* Pd$_{4}$LaNa in F-43m: DFT-r2SCAN volume 18.9 Å³ per atom
* La$_{3}$ONSe$_{2}$ in C2/m: DFT-HSE06 volume 24.3 Å³ per atom
* antiperovskite Ca$_{3}$PN in Pnma: DFT-HSE06 volume 20.9 Å³ per atom [measured: Ca3PN (Pm-3m): volume 21.16 Å³/atom (diffraction)]
* NaTlBi2S4 in P2/m: r2SCAN+rVV10 volume 25.4 Å³ per atom
* Re$_{2}$MoSi in Fm-3m: DFT-r2SCAN volume 14.2 Å³ per atom
* AlSrHO$_{2}$ in P4/mmm: DFT-r2SCAN volume 10.5 Å³ per atom
* Ga$_{3}$AsS$_{3}$ in Pc: DFT-r2SCAN volume 22.6 Å³ per atom
* AcNaS$_{2}$ in R-3m: DFT-r2SCAN volume 27.5 Å³ per atom
* Sn$_{2}$Fe$_{3}$Ge in P6/mmm: DFT-r2SCAN volume 17.3 Å³ per atom
* AlGaCdTe$_{4}$ in I-4: r2SCAN+rVV10 volume 32.1 Å³ per atom
* Pd4AuBi2 in C2/m: r2SCAN+rVV10 volume 18.5 Å³ per atom
* Pt$_{4}$Re$_{2}$Si in P4/mmm: DFT-r2SCAN volume 15.1 Å³ per atom
* BaYInTe3 in C2/m: DFT-PBE volume 37.1 Å³ per atom
* NiFe$_{3}$N in Pm-3m: DFT-r2SCAN volume 10.7 Å³ per atom
* KAsH2 in P21/m: r2SCAN+rVV10 volume 20.6 Å³ per atom
* Cs$_{2}$S in P-3m1: r2SCAN+rVV10 volume 44.0 Å³ per atom [measured: Cs2S (Pnma): volume 39.93 Å³/atom (diffraction)]
* La2Os3Al in R-3m: DFT-r2SCAN volume 19.4 Å³ per atom
* Cu2O in Fd-3m: DFT-HSE06 volume 25.1 Å³ per atom [measured: Cu2O (Pn-3m): volume 12.96 Å³/atom (diffraction)]
* KCu3Se2 in P-3m1: DFT-r2SCAN volume 25.4 Å³ per atom
* Ta2V3Ga in R-3m: DFT-r2SCAN volume 14.9 Å³ per atom
* CaCl2 in C2/m: DFT-HSE06 volume 33.5 Å³ per atom [measured: CaCl2 (Pnnm): volume 28.09 Å³/atom (diffraction)]
* 4H-CdI$_{2}$ in P6$_{3}$mc: HSE06+D3 volume 34.2 Å³ per atom [measured: CdI2 (P3m1): volume 35.47 Å³/atom (diffraction)]
* TaTiScO$_{6}$ in C2/m: DFT-PBEsol volume 11.3 Å³ per atom
* KAsF6 in R-3: r2SCAN+rVV10 volume 13.2 Å³ per atom [measured: volume 14.17 Å³/atom (291 K, diffraction)]
* Li$_{7}$N$_{2}$H in R-3m: DFT-r2SCAN volume 10.6 Å³ per atom
* SnRuCe in C2/m: DFT-r2SCAN volume 22.9 Å³ per atom
* BeCu$_{2}$F$_{6}$ in Pnma: r2SCAN+rVV10 volume 11.0 Å³ per atom
* LiCo2P2 in I4/mmm: DFT-PBEsol volume 12.1 Å³ per atom
* Sn$_{2}$InCl$_{5}$ in C2/m: r2SCAN+rVV10 volume 28.6 Å³ per atom
* H$_{4}$OGe$_{2}$Br$_{2}$ in P3m1: r2SCAN+rVV10 volume 17.9 Å³ per atom
* Ca2NF in R-3m: r2SCAN+rVV10 volume 15.1 Å³ per atom
* Ga$_{2}$InSe$_{3}$ in Cmcm: r2SCAN+rVV10 volume 26.2 Å³ per atom